Calculated properties

Calculations on Mo4NiCuAl10 (Pmmm) with r²SCAN yield a density of states within about 0.4 eV of the Fermi level of 0.423 states/eV per atom.

With rVV10, we obtain for As2O3 (P2_1, no. 4) a formation energy of -1.28 eV per atom. Experiment gives As2O3 (phase not stated) a formation enthalpy of -154.1 kcal/mol (298 K).

With SG4, we obtain for a neutral aluminum-on-gallium antisite defect (next to 4 N) in Ga2Al6N7P (P3m1, no. 156) (periodic cell with 48 atoms) a density of states within about 0.4 eV of the Fermi level of 0.068 states/eV per atom.

With HSE06+D3, we obtain for a nanosheet of ZrPtSSe3 (Cm, no. 8) (N = 2 layers) (remark: doubtful) an electron affinity of 4.59 eV.

With r²SCAN, we obtain for La2Pd3CuAl4 (P-4m2) a density of states within about 0.4 eV of the Fermi level of 0.675 states/eV per atom.

With r²SCAN, we obtain for a gallium atom occupying an iron lattice site in Fe2Al3Si (Fd-3m, no. 227) (1 out of 8) a lattice constant a of 10.75 Å, a mean distance from the doped site to its 12 nearest neighbours of 2.607 Å and a change in volume per atom of 2.425 %.

Calculations on the (110) facet of Nb2RhCo (P4/mmm, no. 123) (7.9 Å slab) with HSE06 yield a density of states within about 0.2 eV of the Fermi level of 0.712 states/eV per atom.

Calculations on the (100) facet of In4SbSe3 (I4/mmm, no. 139) (11.8 Å slab) with r²SCAN-L yield a density of states within about 0.2 eV of the Fermi level of 0.340 states/eV per atom.

With Hartree-Fock, we obtain for Ag substituting for Hg (next to 4 Te) in Hg4STe3 (P-4m2) (1 in 16) a largest spin moment on one atom of 0.406 μB.

With PBEsol, we obtain for La2Ga2Te2SeS (Pm, no. 6) a formation energy of -1.22 eV per atom.

With HSE06, we obtain for Er substituting for In in InGaZnO4 (R3m) (1 in 4) a calculated gap between filled and empty levels of 3.262 eV, a net spin moment of the cell of 3 μB and a largest spin moment on one atom of 2.952 μB.

With HSE06, we obtain for a neutral Sn vacancy in Ti5Ga2Sn (Fmmm) (32-atom cell) a density of states within about 0.4 eV of the Fermi level of 0.680 states/eV per atom.

Calculations on an antimony atom occupying a tellurium lattice site (next to 1 Ag and 3 Ga) in AgGaTe2 (R3m, no. 160) (1 out of 14) with revTPSS (remark: doubtful: it includes the strain energy of another functional's geometry) yield a substitution energy of 0.08 eV.

With LDA, we obtain for the (100) surface of Al5P3As2 (C2) (4.4 Å film) (remark: doubtful: it includes the strain energy of another functional's geometry) a surface energy of 1.31 J/m².

With SevenNet-0 (machine-learned potential), we obtain for the (100) facet of AgCuTl2Cl6 (I4/mmm, no. 139) (6.9 Å slab) a surface energy of 0.10 J/m².

Calculations on a hafnium atom occupying a zirconium lattice site in ZrTiVN3 (P3m1, no. 156) (1 out of 4) with r²SCAN (remark: doubtful: the cells may differ in a second way, such as a distortion that only some of them made, so their differences needn't come from the stated change) yield a substitution energy of -0.21 eV.

Calculations on HfZr2SnO8 (P-42m, no. 111) with TM yield an energy of mixing from Zr3SnO8 and Hf3SnO8 in the P-43m structure of 0.611 meV/atom.

Calculations on KAuI4 (P2_1/c, no. 14) with r²SCAN yield a volume of 40.9 Å³ per atom. In the lab, it shows a volume of 38.89 Å³/atom (diffraction).

Calculations on the (11-20) facet of PbAl2ZrO6 (P-3m1, no. 164) (5.2 Å slab) with r²SCAN yield an electron affinity of 2.73 eV.

With r²SCAN+D3(BJ)-ATM, we obtain for the (11-20) facet of ZnAlPS (R3m, no. 160) (13.4 Å slab) an electron affinity of 3.90 eV.

With PET-OMat-S (machine-learned potential), we obtain for Ti3W3Al2C4 (P3m1) an elastic constant C44 of 132.4 GPa and a Poisson's ratio (Hill average) of 0.249.

With HSE12s, we obtain for Au substituting for Pt in PtPd3 (P-6m2) (11.1% Au) a density of states within about 0.4 eV of the Fermi level of 1.237 states/eV per atom.

Calculations on a phosphorus atom occupying a sulfur lattice site (site 3 of 3) in wurtzite-stannite Cu2ZnSnS4 (1 out of 16) with r²SCAN+rVV10 yield a calculated widest gap near the Fermi level of 0.452 eV and a calculated gap between filled and empty levels of 0.000 eV.

Calculations on Co substituting for Cu in CuHfP2 (P4/nmm) (1 in 8) with r²SCAN yield a substitution energy of -0.44 eV.